## Al₂CoCu [#123]
SevenNet-0 (machine-learned potential) results
volume per atom: 12.6 Å^3/atom

## L10 NiPt
GGA-PBE results
volume per atom: 13.4 Å^3/atom

## Ni
SevenNet-l3i5 (machine-learned potential) results
volume per atom: 10.8 Å^3/atom
experiment: volume = 10.94 Å³/atom (293 K, diffraction)

## D03 Ta₃W
PET-MAD-S 1.6 (machine-learned potential) results
volume per atom: 17.4 Å^3/atom